First-principles data

Calculations on cubic Ag$_{4}$InBi (F$\bar{4}$3m, no. 216) with r²SCAN yield a lattice constant a of 7.956 Å.

Calculations on MnFe3Ni3 (R3m) with r²SCAN yield a lattice constant a of 2.552 Å and a lattice constant c of 43.47 Å.

With r²SCAN, we obtain for tetragonal ordered Hf$_{0.5}$Ti$_{1.5}$P (I4mm, no. 107) a lattice constant a of 3.622 Å and a lattice constant c of 14.07 Å.

Calculations on an As-on-Se substitution (As$_{Se}$) (site 2 of 7) in monoclinic GeGa$_{4}$Se$_{7}$ (Pc, no. 7) (1 of 28 replaced) with r²SCAN yield a lattice constant a of 7.589 Å, a lattice constant b of 6.812 Å, a lattice constant c of 13.04 Å, a mean distance from the doped site to its 3 nearest neighbours of 2.432 Å and a change in volume per atom of 0.206 %.

With r²SCAN, we obtain for Cu substituting for W in WO3 (Pm-3m) (12.5% Cu) a lattice constant a of 3.800 Å, a mean distance from the doped site to its 6 nearest neighbours of 1.938 Å and a change in volume per atom of 0.286 %.

With HSE, we obtain for monoclinic Ga$_{2}$SSe$_{2}$ (Cm, no. 8) a lattice constant a of 12.76 Å, a lattice constant b of 3.785 Å, a lattice constant c of 5.548 Å, a density of 4.499 g/cm³, a mean distance to the nearest neighbour of 2.349 Å and a β of the conventional cell of 114.8 °.

With GGA-PBEsol, we obtain for cubic SrFeO$_{3}$ a lattice constant a of 3.787 Å. As measured, SrFeO3 (Pm-3m) has a = 3.85 Å.

With r²SCAN, we obtain for a Mn-on-Co substitution (Mn$_{Co}$) in rhombohedral CoSnF$_{6}$ (R$\bar{3}$, no. 148) (1 of 4 replaced) a lattice constant a of 5.194 Å, a lattice constant c of 13.95 Å, a mean distance from the doped site to its 6 nearest neighbours of 2.085 Å and a change in volume per atom of 1.807 %.

With r²SCAN, we obtain for a Cl-on-B substitution (Cl$_{B}$) in hexagonal IrB (P$\bar{6}$m2, no. 187) (1 of 18 replaced) a lattice constant a of 3.095 Å, a lattice constant c of 2.722 Å, a mean distance from the doped site to its 6 nearest neighbours of 2.526 Å and a change in volume per atom of 4.943 %.

Calculations on SmH2 (Fm-3m) with GGA-PBEsol yield a lattice constant a of 5.452 Å, a density of 6.247 g/cm³, a mean distance to the nearest neighbour of 2.361 Å and a shortest distance between two atoms of 2.361 Å. In the lab, SmH2 (Fm-3m) shows a = 5.376 Å (fluorite type) and a density of 6.52 g/cm³.

Calculations on Sn substituting for Cr (12-fold site) in LaCrOSe2 (C2/m) (1 in 6) with GGA-PBEsol yield a lattice constant a of 11.81 Å, a lattice constant b of 3.879 Å, a lattice constant c of 8.237 Å, a mean distance from the doped site to its 2 nearest neighbours of 2.207 Å and a change in volume per atom of 2.690 %.

With r²SCAN, we obtain for tetragonal TiRhCo$_{2}$ (P4/mmm, no. 123) a lattice constant a of 3.635 Å and a lattice constant c of 3.664 Å.

Calculations on a Zr-on-Ta substitution (Zr$_{Ta}$) in tetragonal TiTaCo$_{2}$Al$_{4}$ (P4mm, no. 99) (1 of 4 replaced) with r²SCAN yield a lattice constant a of 3.854 Å, a lattice constant c of 7.846 Å, a mean distance from the doped site to its 12 nearest neighbours of 2.798 Å and a change in volume per atom of 1.259 %.

With r2SCAN+D3(BJ), we obtain for a S-on-Te substitution (S$_{Te}$) (site 2 of 2) in trigonal InGa$_{2}$TeSe$_{2}$ (P3m1, no. 156) (1 of 8 replaced) a lattice constant a of 3.933 Å, a lattice constant c of 24.89 Å, a mean distance from the doped site to its 3 nearest neighbours of 2.376 Å and a change in volume per atom of -1.183 %.

With HSE, we obtain for AgTaO3 (P4/mbm) a lattice constant a of 5.548 Å, a lattice constant c of 3.961 Å, a density of 9.175 g/cm³, a mean distance to the nearest neighbour of 2.102 Å and a shortest distance between two atoms of 1.981 Å. Measurements on AgTaO3 (perovskite type) find a density of 9.244 g/cm³ (X-ray cell volume).

With r²SCAN, we obtain for hexagonal ordered Mg$_{2}$RhSn$_{0.5}$Ge$_{0.5}$ (P$\bar{6}$m2, no. 187) a lattice constant a of 4.403 Å, a lattice constant c of 8.726 Å, a density of 5.603 g/cm³, a mean distance to the nearest neighbour of 2.705 Å and a shortest distance between two atoms of 2.542 Å.

Calculations on an As-on-Si substitution (As$_{Si}$) in orthorhombic Zr$_{3}$SiC (Cmcm, no. 63) (x_As = 25%) with r²SCAN yield a lattice constant a of 3.512 Å, a lattice constant b of 11.18 Å, a lattice constant c of 8.798 Å, a mean distance from the doped site to its 8 nearest neighbours of 2.843 Å and a change in volume per atom of 0.006 %.

With r²SCAN, we obtain for rhombohedral BaCuZnAl (R3m, no. 160) a lattice constant a of 4.346 Å and a lattice constant c of 17.61 Å.

With HSE, we obtain for perovskite LaLuO$_{3}$ a lattice constant a of 6.010 Å, a lattice constant b of 8.399 Å and a lattice constant c of 5.813 Å.

With GGA-PBEsol, we obtain for rhombohedral In$_{2}$CrAlO$_{6}$ (R3, no. 146) a lattice constant a of 5.198 Å and a lattice constant c of 13.49 Å.

With r²SCAN, we obtain for monoclinic Ba$_{2}$Zn$_{2}$PAsO (Cm, no. 8) a lattice constant a of 12.14 Å, a lattice constant b of 4.074 Å, a lattice constant c of 7.426 Å, a density of 5.647 g/cm³, a mean distance to the nearest neighbour of 2.387 Å and a β of the conventional cell of 122.4 °.

With r²SCAN, we obtain for monoclinic In$_{6}$NAs$_{5}$ (Cm, no. 8) a lattice constant a of 7.223 Å, a lattice constant b of 12.57 Å and a lattice constant c of 7.224 Å.

With r²SCAN, we obtain for HfTiSi4 (F222) a lattice constant a of 4.911 Å, a lattice constant b of 8.423 Å and a lattice constant c of 8.727 Å.

Calculations on monoclinic PbTiO$_{3}$ (C2/c, no. 15) with GGA-PBEsol yield a lattice constant a of 11.35 Å, a lattice constant b of 10.32 Å and a lattice constant c of 6.037 Å.